Computed values

Ca2YMoO6 (space group P2_1/c, no. 14) by r2SCAN+U → calculated bandgap 0.9 eV
LiCuMgS2 (space group P2/m, no. 10) by r2SCANh → calculated bandgap 3.0 eV
RbMgH3 (space group P63/mmc) by DFT (r2SCAN) → calculated bandgap 3.6 eV
potassium tetrafluoroargentate (KAgF4) (space group I4/mcm, no. 140) by G0W0 with spin-orbit coupling → calculated bandgap 5.8 eV
LiGaSi2O6 clinopyroxene (space group C2/c, no. 15) by DD-r2SCANH with spin-orbit coupling → calculated bandgap 8.6 eV
GdCr2B6 (space group Immm, no. 71) by DFT (r2SCAN) → calculated bandgap 0.0 eV
Mn4As2Te (space group I-4m2, no. 119) by hybrid DFT (HSE06) → calculated bandgap 1.0 eV
YScB4 (space group P6/mmm, no. 191) by DFT (r2SCAN) → calculated bandgap 0.0 eV
Ag2FeO3 (space group C2/m) by PBE+U → calculated bandgap 0.0 eV
KCuHfS3 (space group Cmcm, no. 63) by hybrid DFT (HSE06) → calculated bandgap 1.6 eV [lab value: band gap = 1.7 eV (powder, diffuse reflectance)]
Ba4AlSbO8 (space group Cmmm, no. 65) by G0W0 with spin-orbit coupling → calculated bandgap 5.1 eV
MgBe3Se4 (space group P-43m, no. 215) by hybrid DFT (HSE06) → calculated bandgap 3.6 eV
Li6CuFe2O10 (space group C2/m, no. 12) by r2SCAN+U → calculated bandgap 0.4 eV
K2MgCdF6 (space group P4/mmm, no. 123) by hybrid DFT (HSE06) → calculated bandgap 6.6 eV
iron difluoride (FeF2) (space group P-3m1, no. 164) by hybrid DFT (HSE06) → calculated bandgap 3.7 eV
Bi4Te2S (space group R-3m, no. 166) by hybrid DFT (HSE06) → calculated bandgap 0.0 eV